Calculated properties

orthorhombic Ta3Mo [Immm], (010) surface, 4.6 Å thick
functional: r²SCAN+SOC
vacuum work function: 4.7 eV

tetragonal BaCuBiAs [P4/nmm], neutral Bi-site vacancy, vs. pure elements, 32 atoms/cell
functional: r²SCAN+D4
remark: doubtful
E_f: 0.6 eV

orthorhombic Zr2ZnSi [Amm2], (010) surface, 3.8 Å thick
functional: DFT-r2SCAN
density of electronic states g(E) within roughly 0.2 eV on either side of the Fermi level: 0.850 states/eV per atom

Mg3Sc4Ru [P4/mmm], neutral H interstitial, 32-atom cell
functional: BEEF-vdW
density of electronic states g(E) within roughly 0.4 eV on either side of the Fermi level: 0.840 states/eV per atom

rhombohedral YSc5InN7 [R3m], Pb-on-Sc substitution (site 2 of 5), 1-in-15 replacement
functional: r²SCAN+rVV10
cell spin magnetic moment: 1 μ_B
highest spin moment of any atom: 0.198 μ_B

trigonal Ge3Si3N8 [P3], Al-on-Ge substitution (site 1 of 2), 1-in-6 replacement
functional: DFT-r2SCAN
a-axis lattice constant: 7.988 angstrom
lattice parameter c: 5.790 angstrom
doped-site bond distance d_avg, averaged over the 4 nearest neighbours: 1.847 angstrom
ΔV/V (per-atom volumes): 0.246 %

KMo6S8 [R-3], neutral O interstitial, 30-atom cell, from the pure elements
functional: MS0
remark: doubtful: it includes the strain energy of another functional's geometry
E_f: -0.7 eV

NbAs2 [C2/m], (100) surface, 4.1 Å film
functional: DFT-HSE06
theoretical band-gap energy: 0.0 eV
measured: bulk NbAs2 (C2/m): band gap 0 eV (a metal, no gap)

rhombohedral NaAl2TaO6 [R-3]
functional: DFT-PBEsol
a-axis lattice constant: 5.150 angstrom
lattice parameter c: 14.36 angstrom
density: 5.345 g/cm3
nearest-neighbor distance averaged over all atoms: 1.889 angstrom
mean nearest-neighbour (NN) distance of aluminum for a coordination number of 3: 1.826 angstrom

triclinic Ga19Pb2N9P12 [P1], close dopant pair
functional: DFT-HSE06
theoretical HOMO-LUMO energy gap ΔEHL: 0.058 eV

orthorhombic Hg3STe2 [Cmc21], (010) surface, 3.8 Å thick
functional: DFT-r2SCAN
valence band maximum below the vacuum level: 5.3 eV

trigonal CoAuSn2 [P-3m1], Fe-on-Co substitution, 1-in-9 replacement
functional: DFT-r2SCAN
energy of substitution: 0.3 eV